ZrNi$_{4}$Sn (F$\bar{4}$3m) / r²SCAN / bulk elastic modulus: 180 GPa
MgW2O6 (Pmn21) / r2SCAN+U / bulk elastic modulus: 141 GPa
ordered AgGaTe$_{1.5}$S$_{0.5}$ (C2) / HSE06+D3 / volume: 27 Å³/atom
Rb$_{2}$PbS$_{2}$ (011) surface (P2$_{1}$/c) / r²SCAN / surface energy: 0.2 J/m²
GaTeCl (Pnnm) / r2SCAN+rVV10 / volume: 29 Å³/atom [lab value: volume 28.80 Å³/atom (diffraction)]
Ba3NiRuOsO9 (P-3m1) / r²SCAN / maximum magnetic moment on an individual atom: 1.73 μ_B / saturation magnetization: 0.00 T / lowest energy among non-FM spin configurations, referenced to FM: -66.1 meV per magnetic atom
PdP$_{2}$ (C2/c), carriers: electrons / a thermal average over PBEsol's bands (fitted to HSE06's, with spin-orbit coupling) / m*$_{cond}$ (electrons, HSE06 bands): 0.232 mₑ
Ti$_{4}$Os$_{3}$Be (211) surface (Im$\bar{3}$m) / r²SCAN / surface energy: 3.1 J/m²